formula  symmetry  system  method  remark  electron affinity [eV]  lab value
alpha-Ge  -  (111) surface, 10.0 Å thick hydrogen-passivated film  PBE  -  4.19  -
B2NAs  C2/m  (010) surface, d_slab = 6.5 Å  r²SCAN+rVV10  -  4.87  -
In2CO  P3m1  (11-20) surface, 3.7 Å film  PBE  -  4.77  -
ordered InSe0.5S0.5  P63mc  two-dimensional (2D) nanosheet, 2 monolayers  PBE+D3(BJ)  doubtful  4.51  -
HfSSe  -  two-dimensional (2D) nanosheet  PBE  -  4.98  -
W3S4Se2  Cm  two-dimensional (2D) nanosheet, 2 monolayers  HSE06@PBE  doubtful  3.09  -
ordered GeS0.5Te0.5  Cm  (010) surface, d_slab = 4.0 Å  HSE06@PBE  -  3.71  -
CuPt-type GaAs0.5Sb0.5  -  (11-20) surface, d_slab = 10.4 Å  PBEsol  -  4.24  -
Al2CTe  R3m  (11-20) surface, 5.4 Å film  PBE+D3(BJ)  -  4.18  -
Hf2ZrS4Te2  -  two-dimensional (2D) nanosheet  r2SCAN  -  5.02  -
WSeTe  -  two-dimensional (2D) nanosheet  PBEsol  doubtful  3.84  -
ScBiSSeTe  -  neutral Se vacancy (next to 2 Bi and 1 Sc) in a sheet, 20-atom cell  LDA  doubtful  5.14  -
ordered Ge0.5Si0.5O2  C2221  (110) surface, d_slab = 15.2 Å  PBE  -  4.12  -
GeBi2Te4  R-3m  two-dimensional (2D) nanosheet, 1L  rev-vdW-DF2  -  4.36  -
Sr2Ca2SiGe  Pmn21  (100) surface, d_slab = 9.8 Å  PBE  -  1.52  -
CdSe  -  (10-10) film, about 11 Å thick, with S for the outermost Se  WC  -  4.54  -
P  -  point defect Sb_P in a sheet, x_Sb = 5.56%  HSE06@PBE  doubtful  4.18  -
beta-Ga2Se3  -  (010) surface, d_slab = 11.7 Å  PBE  -  3.91  -
LiBaBi  P-62m  (10-10) surface, d_slab = 14.5 Å  PBE  -  2.16  -
PbAs2O6  P-31m  (11-20) surface, 10.0 Å film  HSE06  -  4.05  -
OsSbSe  P21/c  (010) surface, d_slab = 6.3 Å  PBE  -  4.43  -
zinc blende GaP  -  (110) surface, d_slab = 7.7 Å  PBE0@PBE  -  3.62  electron affinity = 3.74 eV ((110) face, photoemission ionisation energy less the band gap)
wurtzite InSb  P63mc  (11-20) surface, 6.9 Å film  PBEsol  -  4.30  InSb (F-43m): electron affinity = 4.59 eV (300 K)
ordered AlP0.5As0.5  P3m1  (11-20) surface, d_slab = 9.8 Å  PBEsol  -  4.00  -